LAK run on ordered Sn₀.₁₂₅Si₀.₂₅Ge₀.₆₂₅ (P4̄2m, tetragonal) (remark: doubtful: it includes the strain energy of another functional's geometry) finished: enthalpy of mixing ΔH_mix from the P4̄3m end members Si₃Ge₅ and Sn₃Ge₅ = 39.94 meV atom⁻¹
DFT-PBEsol run on HfRe2 (P63/mmc) finished: average volume per atom = 17 Å³/atom
DFT-r2SCAN run on ordered Cs₂Sn₀.₅Ge₀.₅Cl₆ (R3̄m, rhombohedral) finished: average volume per atom = 31 Å³/atom
PET-OMat-S+D3(BJ) (machine-learned potential) run on antimony(III) telluride (Sb₂Te₃) (R3̄m, rhombohedral), v_Te (q = 0) defect (6-fold site), Sb-rich limit, 35-atom supercell finished: formation energy E_f = 1.5 eV
DFT-PBE run on B1 indium nitride (001), 18.6 Å slab (remark: doubtful: it includes the strain energy of another functional's geometry) finished: surface energy σ = 0.7 J/m²
DFT-PBE run on TiVCo₂Si₂ (titanium vanadium cobalt silicide) (P2₁/m, monoclinic), (010) surface plane, 7.2 Å slab finished: calculated bandgap = 0.0 eV
HSE06@PBE run on zinc-blende gallium arsenide (110) (F4̄3m, cubic), 10.2 Å slab finished: calculated bandgap = 1.4 eV [observed: bulk GaAs (sphalerite, F-43m): band gap 1.43 eV (at Γ)]
DFT-PBEsol run on ZrWC (P3m1), Hf substituting for Zr, 1 in 9 (remark: doubtful: it includes the strain energy of another functional's geometry) finished: substitution energy = -0.2 eV
DFT-r2SCAN run on ordered Mg₀.₅Hg₀.₂₅Zn₀.₂₅O (P4/mmm, tetragonal), v_Mg (q = 0) defect, 32-atom simulation cell, with respect to the elemental phases finished: formation energy E_f = 4.0 eV
DFT-PBEsol run on InCu₃O₂ (indium copper oxide) (R3̄m, rhombohedral), (0001) surface plane, 6.5 Å slab finished: CBM depth below vacuum = 4.0 eV
PET-MAD-S 1.6 (machine-learned potential) run on Zr2TiNbN4 (C2/m) finished: minimum optical phonon frequency ω_min at the Γ point (imaginary modes negative) = -71.61 cm-1
DFT-PBE run on ordered Hg₀.₃₇₅Zn₀.₆₂₅Se (Pm, monoclinic) finished: formation energy from the elements = -0.5 eV/atom
DFT-PBE run on As₂Ga₆P₃Sb (P3m1, trigonal), v_Ga (q = 0) defect (next to 4 P), 36-atom simulation cell, with respect to the elemental phases finished: formation energy E_f = 3.6 eV
vdW-DF run on ordered Ba₀.₅Sr₀.₅Ga₁.₅Al₀.₅ (P3m1, trigonal), Na_Sr defect, substitution level 1/4 finished: N(E) within ~0.4 eV of E_F = 0.537 states/eV per atom
DFT-PBE run on cobalt aluminide (CoAl) (R3̄m, rhombohedral), (101̄1) surface plane, 4.7 Å slab finished: N(E) within ~0.2 eV of E_F = 0.623 states/eV per atom, maximum site-projected spin moment = 1.475 Bohr magnetons
DFT-PBE run on monoclinic lanthanum tantalate finished: cell length a = 7.749 Å, length of lattice vector b = 5.580 Å, lattice parameter c = 7.863 Å, angle between the a and c axes of the conventional cell = 101.1 ° [observed: a = 7.701, b = 5.561 Å (monoclinic P21/c, ceramic, powder XRD, on the paper's own axes)]
DFT-PBEsol run on TaVO₄ (tantalum vanadium oxide) (Cmmm, orthorhombic), Va_Ta (q = 0) defect, 24-site supercell finished: N(E) within ~0.4 eV of E_F = 0.287 states/eV per atom, spin polarization P close to the Fermi level = 86.43 %, total magnetization of the cell = 3 Bohr magnetons, maximum site-projected spin moment = 0.654 Bohr magnetons
DFT-PBEsol run on silver indium telluride (AgInTe₂) (P4̄m2, tetragonal) finished: arithmetic mean of the Voigt and Reuss shear moduli = 13.64 GPa, E_VRH = 37.14 GPa, elastic stiffness coefficient c11 = 65.15 GPa, elastic stiffness coefficient c12 = 29.71 GPa, elastic stiffness coefficient c13 = 39.04 GPa, elastic stiffness coefficient c33 = 56.16 GPa
DFT-PBEsol run on CsCl-type MnNi finished: total magnetic moment per atom = 2.2 μB/atom
DFT-r2SCAN run on AuCuSn₂ intermetallic (P6̄m2, hexagonal), (112̄0) surface plane, 6.3 Å slab (remark: doubtful) finished: N(E) within ~0.2 eV of E_F = 0.394 states/eV per atom
PBE+D3(BJ) run on AsBi₃Se₆ (Cm, monoclinic), free-standing 2D crystal, 2-layer stack (remark: doubtful) finished: ionization potential = 5.5 eV
DFT-r2SCAN run on NiRuSi₄ (nickel ruthenium silicide) (P4/mmm, tetragonal) finished: N(E) within ~0.4 eV of E_F = 0.331 states/eV per atom
SevenNet-l3i5 (machine-learned potential) run on WTeMo2O12 (P4) (remark: doubtful: the cell and its end members may not have kept one structure) finished: enthalpy of mixing ΔH_mix from the P4cc end members WMoO₆ and TeMoO₆ = 0.611 meV atom⁻¹
HSE06@PBE run on zinc-blende gallium phosphide (110) (F4̄3m, cubic), 7.8 Å slab finished: calculated bandgap = 2.0 eV [observed: bulk GaP (zincblende, F-43m): band gap 2.3 eV (300 K)]